A15-type V3Ge (+1.5% uniaxial strain along [110]) was studied in PBEsol, where its cell volume per atom equals 13.1 Å^3/atom. Experiment gives unstrained V3Ge (Pm-3n) a volume of 13.55 Å³/atom (diffraction).

In3Ga2BSb6 (P3m1) was studied in PBEsol, where its cell volume per atom equals 29.8 Å^3/atom.

Ag5Cu3 (No. 10) (-0.8% biaxial strain in the (001) plane) was studied in EAM (force field), where its cell volume per atom equals 15.1 Å^3/atom.

TaWN2 (P-6m2) was studied in optB88-vdW, where its cell volume per atom equals 10.7 Å^3/atom.

Within AM05, Au4Ga3Bi3 (No. 156) is found to have a cell volume per atom of 23.1 Å^3/atom.

Within r2SCAN, HfZr6N7 (R-3m) (at 9 GPa) is found to have a cell volume per atom of 11.6 Å^3/atom.

Sr4Ni3Sb (Pmm2) was studied in r2SCAN+rVV10, where its cell volume per atom equals 27.5 Å^3/atom.

Within r2SCAN, Au4Ag2Sn3 (No. 12) is found to have a cell volume per atom of 20.4 Å^3/atom.

Within SOGGA, Ti5Se4 (No. 87) (at 5 GPa) is found to have a cell volume per atom of 16.5 Å^3/atom.

Within SevenNet-l3i5 (machine-learned potential), CaCdCu4O6 (No. 11) is found to have a cell volume per atom of 12.6 Å^3/atom.

RbCuF6 (R-3) was studied in PET-MAD-S 1.6 (machine-learned potential), where its cell volume per atom equals 15.0 Å^3/atom.

Within r2SCAN, Cd6S5Te (No. 5) is found to have a cell volume per atom of 26.8 Å^3/atom.

BaCa3O4 (No. 65) (at 3 GPa) was studied in rigid-ion Morse (force field), where its cell volume per atom equals 14.8 Å^3/atom.

ScZrNi4Al2 (P-6m2) was studied in HSE06, where its cell volume per atom equals 14.4 Å^3/atom.

Within MACE-MPA-0 (machine-learned potential), Nb5Ga2C3 (No. 166) is found to have a cell volume per atom of 14.1 Å^3/atom.

Cs2NbI6 (No. 225) (+1.2% biaxial strain in the (110) plane) was studied in PET-OMAD-S (machine-learned potential), where its cell volume per atom equals 40.9 Å^3/atom.

Within PET-OMAD-S (machine-learned potential), Ti8Ir (I4/mmm) (at 12 GPa) is found to have a cell volume per atom of 14.5 Å^3/atom.

W2N3I3 (No. 6) was studied in r2SCAN+rVV10, where its cell volume per atom equals 23.8 Å^3/atom.

Within r2SCAN, Ti2NbVSi4 (No. 47) (-4.5% biaxial strain in the (010) plane) is found to have a cell volume per atom of 13.6 Å^3/atom.

Within PET-MAD-S 1.6+D3(BJ) (machine-learned potential), Bi2Se2ICl (P3m1) is found to have a cell volume per atom of 31.9 Å^3/atom.

Ga3N2P (No. 36) was studied in PBEsol, where its cell volume per atom equals 13.8 Å^3/atom.

Within PBEsol, Co3Si (No. 63) is found to have a cell volume per atom of 10.3 Å^3/atom.

Cu2ZnSnS3Se (Cc) (+3% biaxial strain in the (001) plane) was studied in r2SCAN, where its cell volume per atom equals 21.5 Å^3/atom.

Within r2SCAN, Ba2SrAg3In9 (No. 42) is found to have a cell volume per atom of 27.7 Å^3/atom.

Within HISS, Hg9Li (No. 47) is found to have a cell volume per atom of 24.0 Å^3/atom.

defect chalcopyrite manganese gallium selenide (+1% uniaxial strain along [001]) was studied in N12, where its cell volume per atom equals 24.5 Å^3/atom. Experimentally, unstrained MnGa2Se4 (I-4) has a volume of 24.76 Å³/atom (diffraction).

Within CHGNet 0.3.0 (machine-learned potential), Mg5PdIn2 (I4/mmm) (+1% biaxial strain in the (001) plane) is found to have a cell volume per atom of 20.5 Å^3/atom.

Within PBEsol+D3(BJ)+U, kesterite Cu2ZnGeTe4 (+1.5% uniaxial strain along [001]) is found to have a cell volume per atom of 25.6 Å^3/atom.

Within HSE06, GeCO4 (No. 82) is found to have a cell volume per atom of 11.1 Å^3/atom.

BaHfPb2O6 (F-43m) was studied in r2SCAN, where its cell volume per atom equals 14.8 Å^3/atom.

Within rev-vdW-DF2, ZrTiSnS6 (No. 146) (-1% biaxial strain in the (0001) plane) is found to have a cell volume per atom of 21.3 Å^3/atom.

Within MACE-MPA-0+D3(BJ) (machine-learned potential), orthorhombic silicon diselenide (-3% biaxial strain in the (001) plane) is found to have a cell volume per atom of 27.0 Å^3/atom. Experimentally, unstrained SiSe2 (Ibam) has a volume of 28.25 Å³/atom (diffraction).